## YSi3 [I4/mmm]
r2SCAN results
bulk modulus: 93 GPa

## HfTiO4 [P2/c]
r2SCAN results
bulk modulus: 199 GPa
lab value: HfTiO4 (columbite-type (alpha-PbO2), disordered cations, Pbcn): bulk modulus 147 GPa (ceramic, 300 K, high-pressure x-ray diffraction)

## ordered Hf0.5Ti0.5Cu2 [Cmmm]
r2SCAN results
bulk modulus: 148 GPa

## Ba3Fe2O9Ru [P-3m1]
r²SCAN+U results
bulk modulus: 142 GPa

## B6Mo2V3 [Cmmm]
r2SCAN results
bulk modulus: 305 GPa

## AgSn4Sr2Zn3 [P-4m2]
r2SCAN results
bulk modulus: 54 GPa

## MnO6TeTi [P-31c]
r²SCAN+U results
bulk modulus: 130 GPa

## GaO4Ta [Pbcn]
r2SCAN results
bulk modulus: 252 GPa